First-principles data

r2SCANh predicts that Cs<sub>2</sub>Hf<sub>4</sub>O<sub>9</sub> [P2<sub>1</sub>/m] has a mean atomic volume of 17.9 Å³/atom.
r2SCAN+U+rVV10 predicts that manganese(II) bromide [P-3m1] has a mean atomic volume of 26.9 Å³/atom.
DFT-r2SCAN predicts that EuBe<sub>2</sub>Ge<sub>2</sub> [P4/nmm] has a mean atomic volume of 16.2 Å³/atom.
When CoSnF6 (R-3) is measured, the volume is 13.65 Å³/atom (diffraction). r2SCAN+U gives CoSnF<sub>6</sub> [R-3] a mean atomic volume of 13.4 Å³/atom.
DFT-r2SCAN predicts that Ca<sub>2</sub>Ag<sub>2</sub>In [P4/mbm] has a mean atomic volume of 25.1 Å³/atom.
Experiment gives NaBiO2 (C2/c) a volume of 15.60 Å³/atom (diffraction). HSE06+D3 gives NaBiO<sub>2</sub> [Cc] a mean atomic volume of 14.6 Å³/atom.
DFT-r2SCAN predicts that half-Heusler LiCdP [F-43m] has a mean atomic volume of 18.8 Å³/atom.
DFT-r2SCAN predicts that Lu6TeO12 [R-3] has a mean atomic volume of 12.8 Å³/atom.
r2SCAN+D4 gives LiAg<sub>2</sub>SO<sub>4</sub> [I4/mmm] a mean atomic volume of 12.9 Å³/atom.
DFT-PBE predicts that La<sub>2</sub>PbBr [R-3m] has a mean atomic volume of 33.5 Å³/atom.
DFT-r2SCAN gives Gd<sub>3</sub>AuAl<sub>5</sub> [P-62m] a mean atomic volume of 21.3 Å³/atom.
r2SCAN+rVV10 predicts that RbAc<sub>2</sub>AgPo<sub>4</sub> [Cmcm] has a mean atomic volume of 40.8 Å³/atom.